Calculated properties

## Ti2WAl (Fm-3m)
r2SCAN-L results
density of states within about 0.2 eV of the Fermi energy: 0.685 states/eV per atom
Fermi velocity averaged over the Fermi surface: 3.153 10⁵ m/s

## Pt7Au (Fm-3m, cubic)
HSE results
remark: doubtful
density of states within about 0.2 eV of the Fermi energy: 0.958 states/eV per atom

## aluminum, [001], [110] shear strain component = +1.12%
SCAN results
density of states within about 0.2 eV of the Fermi energy: 0.371 states/eV per atom
Fermi velocity averaged over the Fermi surface: 15.22 10⁵ m/s
isotropically averaged Drude plasma energy: 12.47 eV
ρ0λ averaged over transport directions: 5.171 10⁻¹⁶ Ω m²
E(ε) − E(0): 0.184 meV per atom
tangential stress: 0.280 GPa
observed: unstrained Al (Fm-3m): plasma energy 15.2 eV (from fit of measured dielectric function to free-electron model, optical), product of resistivity and mean free path 7.6 10⁻¹⁶ Ω m² (single crystal, by Fuchs' model, residual resistivity against thickness)

## B1 indium(III) nitride, under uniaxial strain of +1.5% in the [110] direction
GGA-PBEsol results
density of states within about 0.2 eV of the Fermi energy: 0.029 states/eV per atom
E(ε) − E(0): 2.301 meV per atom
uniaxial tensile stress (negative in compression): 3.873 GPa

## MAX-phase Ti2CGe, +1.5% biaxial strain parallel to (10-10), zero out-of-plane strain
r²SCAN results
density of states within about 0.2 eV of the Fermi energy: 0.408 states/eV per atom
E(ε) − E(0): 7.474 meV per atom
average in-plane normal stress (+ tensile, − compressive): 5.718 GPa

## Au2NiIn (I-4m2, tetragonal), keeping the Au2AgIn lattice
WC results
density of states within about 0.2 eV of the Fermi energy: 0.511 states/eV per atom
Fermi velocity averaged over the Fermi surface: 6.326 10⁵ m/s
highest spin magnetic moment among all atomic sites: 0.000 μB

## SrSb3 (C2/m, monoclinic)
r²SCAN results
density of states within about 0.2 eV of the Fermi energy: 0.059 states/eV per atom

## WRuAl2 (I4/mmm, tetragonal)
LDA (VWN) results
density of states within about 0.2 eV of the Fermi energy: 0.729 states/eV per atom
Fermi velocity averaged over the Fermi surface: 5.142 10⁵ m/s

## LiMgPtAs (F-43m, cubic)
HSE results
density of states within about 0.2 eV of the Fermi energy: 0.101 states/eV per atom
Voigt–Reuss–Hill shear modulus: 26.84 GPa
aggregate Young's modulus Y (VRH): 73.95 GPa
C11: 111.7 GPa
C12: 95.10 GPa
C44: 55.71 GPa

## ordered GdCuGe0.5Sn0.5 (P-6m2, hexagonal)
GGA-PBEsol results
density of states within about 0.2 eV of the Fermi energy: 0.309 states/eV per atom
spin polarization ratio near the Fermi energy: 32.95 %
Voigt–Reuss–Hill shear modulus: 51.33 GPa
aggregate Young's modulus Y (VRH): 128.1 GPa
C11: 183.9 GPa
C12: 66.80 GPa

## TaTiMo2P4 (Amm2, orthorhombic)
r2SCAN+SOC results
density of states within about 0.2 eV of the Fermi energy: 0.345 states/eV per atom

## Ca2Bi3 (Immm)
GGA-PBEsol results
density of states within about 0.2 eV of the Fermi energy: 0.442 states/eV per atom
Voigt–Reuss–Hill shear modulus: 13.47 GPa
aggregate Young's modulus Y (VRH): 36.47 GPa
Hill-averaged Poisson ratio: 0.354
longitudinal sound speed in the polycrystalline material: 2.818 km/s
transverse wave speed cT in a polycrystalline solid: 1.340 km/s

## Hf4C3O (Cmmm, orthorhombic)
optPBE-vdW results
density of states within about 0.2 eV of the Fermi energy: 0.225 states/eV per atom

## GaB4P5 (R3m)
r²SCAN results
density of states within about 0.2 eV of the Fermi energy: 0.066 states/eV per atom

## CdCo3O4 (P-4m2, tetragonal)
rev-vdW-DF2 results
remark: not the ground state
density of states within about 0.2 eV of the Fermi energy: 0.853 states/eV per atom
spin polarization ratio near the Fermi energy: -46.10 %
highest spin magnetic moment among all atomic sites: 2.368 μB

## La4Ga4SeS (C2/m)
HISS+SOC results
density of states within about 0.2 eV of the Fermi energy: 0.271 states/eV per atom